Computed values

ordered Mg0.75Zn0.25Te in #215; HSEsol; calculated least direct gap: 2.74 eV; calculated band gap with spin-orbit coupling: 2.45 eV; density: 4.24 g/cm³; energy above competing phases: 13 meV/atom
BaTiOF4 in Pbcm; HSE; calculated least direct gap: 5.25 eV; calculated band gap with spin-orbit coupling: 5.25 eV; density: 4.60 g/cm³; energy above competing phases: -18 meV/atom
Cu2HgSnTe2Se2 in C2, gap: HSE06; Meep, on r2SCAN+rVV10; mask's difference in best focus between two pitches: 6.0 nm; contrast of the mask's dense lines: 95.5 %
TaNi5Zn2 in #123, spin-orbit: if heavy; the bands' velocities (r2SCAN, with PBEsol's spin-orbit correction); plasma energy in r2SCAN, with any correction for spin-orbit coupling: 2.91 eV
Sc2MgN in P63/mmc; r²SCAN; spin polarisation of the current, negative for the minority spin: 0.00 %; lowest plasma frequency of any direction: 0.53 eV; highest plasma frequency of any direction: 3.18 eV; resistivity times mean free path: 24.1 10⁻¹⁶ Ω m²; resistivity times mean free path, along the best axis: 16.4 10⁻¹⁶ Ω m²; resistivity times mean free path, along the worst axis: 445.0 10⁻¹⁶ Ω m²
CuV2O6 (10-1) in #2; r²SCAN; ionization potential: 7.4 eV
Ca7Pd2Au2 in #44; linear response in r2SCAN; electron-phonon coupling λ: 0.19
scheelite-type CaSeO4 (112); r2SCAN+rVV10; surface energy: 0.8 J/m²
Li2GeO3 in #15; HSE; calculated band gap: 6.5 eV [experiment: Li2GeO3 (Cmc21): optical gap = 6.0 eV]
La4SnBi2 in #122; r2SCAN+rVV10; largest atomic moment: 0.19 μB; magnetisation: 0.09 T; size of the spin polarisation at Fermi level: 51 %; lead of parallel spins over the best other order: 6 meV per magnetic atom
HgGa4Sb4Te in #8, carriers: holes, per-atom: 0.05; r²SCAN; superconducting temperature with 0.05 holes per atom in r2SCAN: 0.0 K; superconducting temperature by anisotropic theory with 0.05 holes per atom in r2SCAN: 0.0 K; electron-phonon coupling λ with 0.05 holes per atom in r2SCAN: 0.24; logarithmic mean energy of the phonons that couple with 0.05 holes per atom in r2SCAN: 11.1 meV
Sc2SeS2 in #12; r²SCAN; bulk modulus: 60 GPa
chalcopyrite CdGeP2; ensemble Monte Carlo (on r2SCAN's valleys corrected by HSE06); fall of the electrons' velocity between the field of its maximum and twice that field: 32 %; maximum drift velocity of electrons: 1.66 10⁷ cm/s; mean velocity of electrons over their first 50 nm at 100 kV/cm: 2.09 10⁷ cm/s; drift velocity of electrons at 100 kV/cm: 0.59 10⁷ cm/s
NbMo6 (11-23) in #166; r²SCAN; surface energy: 3.3 J/m²
ordered Hf0.75Ti0.25O2 in #121; r²SCAN; density: 9.04 g/cm³; energy above competing phases: 35 meV/atom; cohesive energy: 7.52 eV/atom
Ag2CrCl6 in #2; r2SCAN+rVV10; formation energy: -1.0 eV per atom